DFT results

[GGA-PBEsol] ZnAg2SiS2Te2 [Fmm2]: density of states within about 0.4 eV of the Fermi level = 0.082 states/eV per atom, shear modulus (Hill average) = 17.01 GPa, Young's modulus (Hill average) = 46.49 GPa, highest zone-centre vibration of the computed cell = 419.2 cm⁻¹, Poisson's ratio (Hill average) = 0.366, longitudinal speed of sound in a polycrystal = 3.883 km/s
[HSE06 hybrid DFT] Cu2Ta [P6_3/mmc] (remark: without LO-TO splitting): top optical phonon = 236 cm-1
[GGA-PBEsol] Nb4MoN5 [P-6m2]: density = 8.497 g/cm³, mean distance to the nearest neighbour = 2.200 Å, lattice constant a = 2.924 Å, lattice constant c = 14.19 Å, mean distance from the Mo site to its 6 nearest neighbours = 2.175 Å
[r2SCAN meta-GGA] MoSc2O6 [I-42m]: volume = 12 Å³/atom
[HSE06 hybrid DFT] CuKH2 [C2/m]: calculated smallest direct gap = 2.603 eV
[DFT-LDA] As4SeS3Br4 [Cm]: hole mass (harmonic mean over directions) = 1.110 m_e
[HSE06 hybrid DFT] TaLaN2S [P4mm]: calculated band gap = 1.6 eV
[GFN1-xTB (tight binding)] Al5GaSbAs5 [P3m1], -1.5% biaxial strain in the (0001) plane: volume = 22 Å³/atom
[r2SCAN meta-GGA] Ga2SiS [I-42d], +2% uniaxial strain along [100], other dimensions held: energy relative to the unstrained cell = 2.765 meV/atom, uniaxial stress, positive in tension = 2.040 GPa
[HSE06 hybrid DFT] In4AlP5 [Imm2]: calculated band gap = 1.8 eV; vs lab value: Al0.2In0.8P (P63mc): band gap 1.8 eV (nanostructure, 300 K, broad cathodoluminescence peak assigned to the shell)
[DFT-LDA] Zr3ScC [Pm-3m]: density of states within about 0.2 eV of the Fermi level = 0.930 states/eV per atom, shear modulus (Hill average) = 66.38 GPa, Young's modulus (Hill average) = 170.3 GPa, elastic constant C11 = 231.7 GPa, elastic constant C12 = 80.57 GPa, elastic constant C44 = 60.87 GPa
[GGA-PBEsol] CuAuZr [I4mm]: lowest optical phonon at the zone centre (negative if imaginary) = 123.8 cm⁻¹
[r2SCAN meta-GGA] BaCu2InS4 [I222]: density of states within about 0.2 eV of the Fermi level = 0.417 states/eV per atom
[GGA-PBEsol] Zn2HgCd2Te5 [R3m] (remark: doubtful: the gap is so narrow that the bands may be inverted): hole mass (harmonic mean over directions) = 0.092 m_e
[MACE-MPA-0 (machine-learned potential)] Mn3B4 [Immm]: highest zone-centre vibration of the computed cell = 885.4 cm⁻¹
[MACE-MPA-0 (machine-learned potential)] CoRhTa [P6_3/mmc], +3% biaxial strain in the (0001) plane: energy relative to the unstrained cell = 40.67 meV/atom, mean in-plane stress, positive in tension = 14.49 GPa